Simulation summary

- ordered AlTa0.5Nb0.5N2O in P1, (001) biaxial strain, ε = +1%: GGA-PBE mean atomic volume 17 Å³ per atom
- diamond-cubic Ge in Fd-3m: SevenNet-l3i5 (machine-learned potential) mean atomic volume 24 Å³ per atom; vs experimental value: volume = 22.64 Å³/atom (298 K, diffraction)
- Pd2Gd2Ge in Fdd2: PBE+U mean atomic volume 21 Å³ per atom
- ordered Mg0.75Zn0.25S0.75Se0.25 in Pmm2, (001) biaxial strain, ε = -2%: WC mean atomic volume 23 Å³ per atom
- Mo7Ta in C2/m, under 4 GPa: DFT-LDA mean atomic volume 15 Å³ per atom
- MoLiCsO4 in Cm: GGA-PBEsol mean atomic volume 22 Å³ per atom
- SnGaTe2 in P4/mmm: GGA-PBEsol mean atomic volume 28 Å³ per atom
- PdFe2Mn in P-6m2: MACE-MPA-0 (machine-learned potential) mean atomic volume 12 Å³ per atom
- β-SbO2 in C2/c: optB88-vdW mean atomic volume 13 Å³ per atom; vs experimental value: volume = 12.66 Å³/atom (diffraction)
- TaPbSe2 in P-6m2, -3% uniaxial strain along [11-20]: GGA-PBE mean atomic volume 24 Å³ per atom; vs experimental value: unstrained TaPbSe2 (P-6m2): volume = 23.96 Å³/atom (diffraction)
- Ga4Al3As7 in R3m: GGA-PBEsol mean atomic volume 23 Å³ per atom
- HfTaCSi in R3m: SevenNet-0 (machine-learned potential) mean atomic volume 15 Å³ per atom
- Rh2CoO4 in Fd-3m: PET-OMat-S+D3(BJ) (machine-learned potential) mean atomic volume 11 Å³ per atom
- LaB12Pb in P4/mmm, (001) biaxial strain, ε = +2%: PET-MAD-S 1.6 (machine-learned potential) mean atomic volume 11 Å³ per atom
- Sr3PBi in Pm-3m: CHGNet 0.3.0 (machine-learned potential) mean atomic volume 38 Å³ per atom
- GeS2 in P4_2/nmc: DFT-LDA mean atomic volume 21 Å³ per atom; vs experimental value: GeS2 (I-42d): volume = 22.88 Å³/atom (diffraction)